First-principles data

SnTlPb2Ti12 (space group P-6m2) by r²SCAN => calculated energy gap 0.00 eV
NbTaAs2 (space group Imm2), +0.8% (100) biaxial strain by GGA-PBEsol => strain energy 1.594 meV/atom, mean in-plane normal stress in the tension-positive convention 2.020 GPa
CuNdLaO4 (space group I4mm), -2.4% [110] uniaxial strain by MACE-MPA-0 (machine-learned potential) => mean atomic volume 14.1 Å³ per atom
Ga2CS (space group R3m) by r²SCAN+D3(BJ) => formation energy from the elements -0.18 eV/atom
CdPb3Se4 (space group C2/m), +1.5% (100) biaxial strain by r²SCAN => calculated min. direct gap 1.250 eV
MoWTe4 (space group P-6m2) by GGA-PBE => calculated energy gap 0.74 eV
Mn2YO4 (space group C2/c), +1% (001) biaxial strain by GGA-PBE (remark: not the ground state) => mean atomic volume 13.3 Å³ per atom
MgZnO2 (space group C2/m), -3.6% uniaxial strain along [100], other dimensions held by rigid-ion Morse (force field) => strain energy 12.99 meV/atom, stress along the uniaxial loading direction (positive for tension) -12.71 GPa
AlIn4BN6 (space group P3m1) by HSE06@PBE => calculated energy gap 1.10 eV
WBa3O6 (space group R-3) by CHGNet 0.3.0 (machine-learned potential) => mean atomic volume 19.3 Å³ per atom
BaPbTiSnO6 (space group F-43m), -2.4% uniaxial strain along [001] by HSEsol => calculated energy gap 4.32 eV
RuTiSr2O6 (space group P4/mmm), at p = 6 GPa by GGA-PBE => mean atomic volume 11.9 Å³ per atom
ScGa2AlO6 (space group R3), +3.6% shear strain between [11-20] and [1-100] by GGA-PBE => reciprocal of the direction-averaged inverse hole effective mass 1.918 m0, strain energy 3.886 meV/atom, τ_shear 3.391 GPa
W2HfS3Se3, two-dimensional crystal, +1% in-plane biaxial strain by LDA (remark: doubtful) => electron affinity 5.59 eV
MgSrLi8B4O12 (space group P2/m) by HSE06@PBE => calculated min. direct gap 6.375 eV
rock-salt SnTe (space group Fm-3m), -1% (001) biaxial strain by MACE-MPA-0 (machine-learned potential) => mean atomic volume 32.1 Å³ per atom [expt.: unstrained SnTe (Fm-3m): volume 31.11 Å³/atom (diffraction)]
CuLi (space group Pm-3m) by GGA-PBEsol => density of states within about 0.2 eV of the Fermi energy 0.307 states/eV per atom, ⟨vF⟩ 8.047 10⁵ m/s
proustite Ag3AsS3, (0001)-plane biaxial strain: -3.6%, cell clamped out of plane by GGA-PBE => reciprocal of the direction-averaged inverse hole effective mass 0.539 m0, strain energy 13.00 meV/atom, mean in-plane normal stress in the tension-positive convention -2.592 GPa
SiGe (space group R3) by GFN1-xTB (tight binding) => mean atomic volume 21.1 Å³ per atom
WTaCN (space group Pm) by r²SCAN => density of states within about 0.4 eV of the Fermi energy 0.264 states/eV per atom
Cd3Mg2Te5 (space group R3m), +1% [0001] uniaxial strain by GGA-PBEsol => reciprocal of the direction-averaged inverse hole effective mass 0.246 m0, strain energy 0.440 meV/atom, stress along the uniaxial loading direction (positive for tension) 0.471 GPa
ZrSiS (space group P4/nmm), +1.6% (110) biaxial strain by r²SCAN => strain energy 7.540 meV/atom, mean in-plane normal stress in the tension-positive convention 4.302 GPa
rutile VO2, -1.2% (110) biaxial strain by PET-OMat-S (machine-learned potential) (remark: doubtful: it relaxed to a cell whose proportions differ from the given one's by over 8%) => mean atomic volume 10.1 Å³ per atom [expt.: unstrained VO2 (P42/mnm): volume 9.77 Å³/atom (diffraction)]
Al2NaKTe4 (space group I422), +3% [001] uniaxial strain by r²SCAN => mean atomic volume 31.8 Å³ per atom
Rb2V2OF10 (space group P2/c) by PBE+U => formation energy from the elements -2.97 eV/atom
Sn2PbBaO6 (space group Pmm2) by GGA-PBEsol => mean atomic volume 14.0 Å³ per atom
HgSb3 (space group Pm-3m), same cell size and shape as HgBi3 by SCAN (remark: doubtful) => ⟨vF⟩ 5.111 10⁵ m/s
CrNi3 (space group R-3m) by LDA (VWN) => magnetic moment 0.00 Bohr magnetons per atom
Re4As6S3 (space group R3m) by GGA-PBEsol (remark: doubtful) => density of states within about 0.4 eV of the Fermi energy 0.098 states/eV per atom
ZnPbSeTe (space group P3m1) by GLLB-SC => reciprocal of the direction-averaged inverse hole effective mass 0.384 m0
half-Heusler FeTaSb (space group F-43m) by GW (G0W0 from PBE) => calculated min. direct gap 1.054 eV
WTi (space group Cmme) by GGA-PBE (remark: without LO-TO splitting) => highest optical phonon frequency at Γ 207 cm^-1